Q: What does r²SCAN give for Mg3AuAg2Y3 (Amm2)?
A: The atomic volume is 23 Å^3/atom.

Q: What does MACE-MPA-0 (machine-learned potential) give for NiNbO4 (P2/c)?
A: The atomic volume is 11 Å^3/atom.

Q: What does PBEsol give for ordered Al0.5Ga0.5P (Cm)?
A: The atomic volume is 20 Å^3/atom.

Q: What does PBE+D3(BJ) give for BiBr (C2/m)?
A: The atomic volume is 34 Å^3/atom.

Task: estimate the PET-OMat-S (machine-learned potential) result for Ni5PdFeMn (P4/mmm).
Answer: atomic volume 12 Å^3/atom

Q: What does PBEsol give for VC (Immm)?
A: The atomic volume is 9 Å^3/atom.
When VC (Fm-3m) is measured, the volume is 9.14 Å³/atom (diffraction).

Task: estimate the PBE result for YbBaPBr (R3m).
Answer: atomic volume 32 Å^3/atom

Q: What does LDA give for ordered CdS0.75Te0.25 (Pmm2)?
A: The atomic volume is 26 Å^3/atom.

Q: What does PBE give for Ge3N4 (I-43d)?
A: The atomic volume is 12 Å^3/atom.

Task: estimate the r²SCAN result for La2SrO4 (Cmcm).
Answer: atomic volume 17 Å^3/atom

Task: estimate the SevenNet-l3i5 (machine-learned potential) result for alpha-Ga2O3 (R-3c).
Answer: atomic volume 10 Å^3/atom
When Ga2O3 (C2/m) is measured, the volume is 10.44 Å³/atom (273 K, diffraction).

Q: What does RPBE give for L12 SnPd3?
A: The atomic volume is 17 Å^3/atom.
Measurements on SnPd3 (Pm-3m) find a volume of 15.61 Å³/atom (diffraction).

Q: What does PBE give for karrooite (Ti2MgO5)?
A: The atomic volume is 12 Å^3/atom.
Experiment gives it a volume of 11.37 Å³/atom (diffraction).

Task: estimate the PBEsol result for YLaO3 (P3m1).
Answer: atomic volume 15 Å^3/atom

Task: estimate the PET-OMAD-S (machine-learned potential) result for V2NbAs (Ama2).
Answer: atomic volume 14 Å^3/atom

Q: What does PBE give for MnB2 (P6/mmm) (remark: not the ground state)?
A: The atomic volume is 8 Å^3/atom.
Experiment gives it a volume of 7.93 Å³/atom (diffraction).